## TiSi (Cmmm), biaxial ε_∥ = +3%, (001) plane
PBE results
distance from Si to its farthest first-shell neighbor: 2.862 Å
ε_⊥ (normal to the (001) plane): -2.423 %

## InVP2Cl2 (Pm)
PBE+D3(BJ) results
volume: 20 Å³ per atom

## Co4GeSi3 (R3), biaxial ε_∥ = +1%, (0001) plane
PET-OMAD-S (machine-learned potential) results
E(ε) − E(0): 2.539 meV atom⁻¹
mean in-plane stress σ_∥ (positive = tensile): 3.705 GPa

## Ni2TlAl (P4/mmm)
LDA results
volume: 14 Å³ per atom

## Fe4O3S3 (R32), pressurized to 5 GPa
TPSS results
remark: not the ground state
magnetic moment: 0.4 Bohr magnetons per atom

## ScAlO3 (C2/m)
PBEsol results
remark: doubtful
hole conductivity effective mass (directional harmonic mean): 2.197 m_e

## GaScO3 (Cm)
SevenNet-0+D3(BJ) (machine-learned potential) results
enthalpy of formation: -2.7 eV per atom

## Na2TaNbS6 (R3)
PBE results
enthalpy of formation: -0.9 eV per atom

## GaAl2N3 (P3m1)
LDA results
remark: doubtful
hole conductivity effective mass (directional harmonic mean): 0.577 m_e

## YSc4N5 (R-3m)
PET-OMAD-S (machine-learned potential) results
enthalpy of formation: -2.0 eV per atom

## MgYAuPb (F-43m), biaxial ε_∥ = +2%, (001) plane
AM05 results
mean in-plane stress σ_∥ (positive = tensile): 1.636 GPa

## In3GaP4 (R3m)
PBE results
theoretical electronic band gap: 0.6 eV
measured: In0.75Ga0.25P (P63mc): band gap = 1.6 eV (nanostructure, 10 K, photoluminescence assigned to band-to-band emission)

## Hf2Ta3WC6 (C2), -2% uniaxial strain along [100]
PBE results
a-axis length: 5.414 Å
lattice parameter b: 9.618 Å
unit cell dimension c: 5.546 Å
mass density: 14.09 g/cm³
avg. NN distance r_NN: 2.228 Å
minimum first-shell coordination distance d_min of C: 2.220 Å

## HfGeO4 (Cmmm)
PBE results
theoretical electronic band gap: 1.5 eV

## Y2VPO8 (I-4m2)
PET-OMat-S (machine-learned potential) results
volume: 13 Å³ per atom

## GeSiO4 (Cmmm), -2.4% uniaxial strain parallel to [100]
PBE results
static relative permittivity: 13

## CuS (P4_2/mmc), +1.5% uniaxial strain parallel to [110]
r2SCAN+D4 results
average DOS within approximately ±0.2 eV of the Fermi level: 0.382 states/eV per atom
average electron speed at the Fermi level: 6.337 10⁵ m/s
E(ε) − E(0): -0.042 meV atom⁻¹
longitudinal stress in uniaxial tension (+) or compression (−): -0.046 GPa

## GeBiSbTe4, sheet, -2% biaxial strain in its plane
WC results
remark: doubtful
electron affinity (EA): 3.9 eV

## Mg3ZnSe4 (Pm-3m)
SevenNet-0 (machine-learned potential) results
bulk elastic modulus: 68 GPa

## Fe3GaB (Pm-3m)
WC results
average DOS within approximately ±0.2 eV of the Fermi level: 0.769 states/eV per atom
degree of spin polarisation around E_F: -66.56 %
maximum atom-resolved spin moment: 1.420 μB

## LaFe2GaSn2 (P2_1/m)
PBE results
enthalpy of formation: -0.3 eV per atom

## CsKBrI (P4mm), biaxial ε_∥ = -2%, (100) plane
HSE06@PBE results
theoretical electronic band gap: 4.9 eV

## HfTiN2 (C2/m)
MS2 results
average DOS within approximately ±0.2 eV of the Fermi level: 0.385 states/eV per atom

## Ge5SiN8 (Pm), +0.5% uniaxial strain along [010]
MACE-MPA-0 (machine-learned potential) results
volume: 12 Å³ per atom

## SiGe (P3m1), biaxial ε_∥ = -0.8%, (0001) plane
PET-OMAD-S (machine-learned potential) results
E(ε) − E(0): 1.499 meV atom⁻¹
mean in-plane stress σ_∥ (positive = tensile): -1.431 GPa

## Al8O8TeSe3 (C2/m), at 2.5 GPa
PBE results
remark: doubtful
average DOS within approximately ±0.4 eV of the Fermi level: 0.057 states/eV per atom

## InAlPSb (Pmm2), biaxial ε_∥ = +1%, (001) plane
PET-OMat-S (machine-learned potential) results
E(ε) − E(0): 1.350 meV atom⁻¹
mean in-plane stress σ_∥ (positive = tensile): 0.772 GPa

## LaLuAl2O6 (I-42m), +3% biaxial strain in the (001) plane, other dimensions held
r2SCAN results
avg. NN distance r_NN: 2.019 Å
minimum first-shell coordination distance d_min of La: 2.498 Å
distance from La to its farthest first-shell neighbor: 2.926 Å

## AlB2-type ScB2 (P6/mmm), at 12 GPa
r2SCAN results
average DOS within approximately ±0.2 eV of the Fermi level: 0.269 states/eV per atom
average electron speed at the Fermi level: 6.465 10⁵ m/s

## Ga3InP4 (R3m)
LDA results
enthalpy of formation: -0.3 eV per atom

## RhCo3 (P-6m2), pressurized to 5 GPa
PBEsol results
average DOS within approximately ±0.4 eV of the Fermi level: 1.131 states/eV per atom
maximum atom-resolved spin moment: 1.593 μB

## GaAlPAs (Pmm2), biaxial ε_∥ = +0.5%, (001) plane
PBEsol results
static relative permittivity: 13